Task: estimate the r²SCAN result for LaPd4Hg [F-43m].
Answer: cell volume per atom 18.8 A^3/atom

Task: estimate the HSE result for SrCaAl4Po8 [P422].
Answer: cell volume per atom 35.1 A^3/atom

Task: estimate the BEEF-vdW result for CaLaSr₂Te₄ [P2/m, monoclinic].
Answer: cell volume per atom 36.3 A^3/atom

Q: What does MACE-MPA-0 (machine-learned potential) give for YLu2AlLa12O4 [Pmm2]?
A: The cell volume per atom is 27.2 A^3/atom.

Q: What does GGA-PBEsol give for Al₈MoNiTi₂ [P3m1, trigonal]?
A: The cell volume per atom is 14.9 A^3/atom.

Task: estimate the rev-vdW-DF2 result for NbWCl8 [C2].
Answer: cell volume per atom 23.3 A^3/atom

Task: estimate the MACE-MPA-0 (machine-learned potential) result for Hg4Mg8TeS7Se4 [P3m1].
Answer: cell volume per atom 26.6 A^3/atom

Q: What does GGA-PBEsol give for Au8Ag3Al2 [Cmmm]?
A: The cell volume per atom is 17.9 A^3/atom.

Task: estimate the r²SCAN result for Al₃Ga₃Ti₄Zn₂ [Cm, monoclinic].
Answer: cell volume per atom 15.3 A^3/atom

Q: What does GGA-PBEsol give for Ca2MnBiO6 [C2/m]?
A: The cell volume per atom is 12.3 A^3/atom.

Q: What does GGA-PBEsol give for AgS₂Y [C2, monoclinic]?
A: The cell volume per atom is 21.2 A^3/atom.

Task: estimate the PET-MAD-S 1.6 (machine-learned potential) result for AgPd₂Sb [Fm3̄m, cubic].
Answer: cell volume per atom 17.3 A^3/atom

Task: estimate the PET-OMat-S (machine-learned potential) result for Zr6FeCo5 [Cmmm].
Answer: cell volume per atom 16.2 A^3/atom

Q: What does r²SCAN give for Cu₄LaO₈Sc₂Y [C2/m, monoclinic]?
A: The cell volume per atom is 14.8 A^3/atom.

Task: estimate the r²SCAN result for RbInSeS [P2/m].
Answer: cell volume per atom 27.2 A^3/atom

Task: estimate the PET-OMAD-S (machine-learned potential) result for GaH₆KNa₂ [Fm3̄m, cubic].
Answer: cell volume per atom 14.3 A^3/atom

Q: What does r²SCAN give for Fe₅MnNi₄ [Pmmm, orthorhombic] (remark: doubtful)?
A: The cell volume per atom is 11.6 A^3/atom.

Q: What does HSE06+D3 give for Cu2ZrS3 [P21/m]?
A: The cell volume per atom is 19.3 A^3/atom.

Task: estimate the r²SCAN result for FeInRh₂ [Fm3̄m, cubic].
Answer: cell volume per atom 14.9 A^3/atom

Q: What does GGA-PBEsol give for BiSbU [P4/nmm, tetragonal]?
A: The cell volume per atom is 27.2 A^3/atom.

Task: estimate the r²SCAN result for ordered Hf₀.₅Ti₁.₅Mn [P4/mmm, tetragonal].
Answer: cell volume per atom 15.3 A^3/atom

Task: estimate the r²SCAN result for P₂Pt₂SrY [P3̄m1, trigonal].
Answer: cell volume per atom 20.5 A^3/atom

Q: What does PET-MAD-S 1.6 (machine-learned potential) give for CdGa₃VZn₂ [C2/m, monoclinic]?
A: The cell volume per atom is 16.7 A^3/atom.

Task: estimate the r²SCAN+D4 result for CdMgSSe [Cm, monoclinic].
Answer: cell volume per atom 25.5 A^3/atom

Q: What does MACE-MPA-0 (machine-learned potential) give for AgBSe2 [I-42d]?
A: The cell volume per atom is 19.5 A^3/atom.

Q: What does HSE give for Ca₃O₈Sn₂Sr [Amm2, orthorhombic]?
A: The cell volume per atom is 14.0 A^3/atom.

Q: What does SevenNet-l3i5 (machine-learned potential) give for Br₅ClHgInTl [P1, triclinic]?
A: The cell volume per atom is 36.8 A^3/atom.

Q: What does r²SCAN give for CoIr₄ [R3̄m, rhombohedral]?
A: The cell volume per atom is 13.7 A^3/atom.

Q: What does GGA-PBEsol give for In₂NiPdSr₂ [Pmn2₁, orthorhombic]?
A: The cell volume per atom is 23.3 A^3/atom.

Task: estimate the GGA-PBEsol result for MoN₆Ti₅ [I4/mmm, tetragonal].
Answer: cell volume per atom 11.4 A^3/atom

When Ba2HN (R-3m) is measured, the volume is 23.97 Å³/atom (293 K, diffraction).
Task: estimate the r²SCAN-L result for Ba₂HN [P3̄m1, trigonal].
Answer: cell volume per atom 22.8 A^3/atom

Q: What does GGA-PBEsol give for AsIn₃P₂ [Pmm2, orthorhombic]?
A: The cell volume per atom is 26.3 A^3/atom.